First-principles data

Crystal & Symmetry & Case & Theory & Calculated smallest valence-to-conduction band gap at the same k-point [eV] & measured \\
\hline
FrLaO2 & P63/mmc & on the lattice of FrYO2 & HSE03+SOC & 3.700 & - \\
tetragonal ordered Cs0.25K0.25Rb0.5NaTe & I4mm & - & ωB97X & 6.797 & - \\
orthorhombic aurous iodide & Cmme & - & DD-RSH-CAM & 3.382 & - \\
InGa3N4 & Amm2 & -1% biaxial strain in the (001) plane & HSE06 & 1.974 & In0.25Ga0.75N (alloy, wurtzite, P63mc): band gap = 2.71 eV (film, spectroscopic ellipsometry) \\
SrMg2P2O8 & R-3 & - & HSE06 & 7.429 & - \\
trigonal ZrTi2Sr3O9 & P-3m1 & +1.2% biaxial strain in the (0001) plane & HSE03 & 3.579 & - \\
triclinic ordered RbInSi0.5Ge1.5O6 & P1 & - & PBEsol & 2.576 & - \\
orthorhombic ZrAl2O5 & Cmcm & +1% biaxial strain in the (001) plane & GW (G0W0 from r2SCAN) & 7.202 & - \\
trigonal Pb2MgSe3 & P-3m1 & - & HSE06 & 1.047 & - \\
CoSbS & P213 & - & LDA (VWN) & 0.757 & CoSbS (Pbca): band gap = 0.69 eV (undoped, from high-temperature resistivity, Arrhenius fit of resistivity) \\
BeMgSn2As4 & I-42m & - & PBE0 & 1.502 & - \\
Cd3ZnS3Te & Pm & - & r2SCAN+rVV10 & 1.232 & - \\